{"compound": "β-Co", "experiment": "Co (cubic close-packed (fcc), nanocrystalline, Fm-3m): ordered moment 1.8 μB (film, 21.6 nm, for Co, 300 K, SQUID magnetometry)", "method": "TPSS", "density of electronic states g(E) within roughly 0.2 eV on either side of the Fermi level [states/eV per atom]": 1.055, "avg. Fermi velocity vF [10⁵ m/s]": 4.084, "spin polarisation near the Fermi level [%]": -73.18, "largest single-site spin moment (m_max) [μ_B]": 1.761}
{"compound": "PbSSe2Zn2", "space_group": "P-3m1", "method": "DFT-PBE", "formation energy from the elements [eV per atom]": -0.43}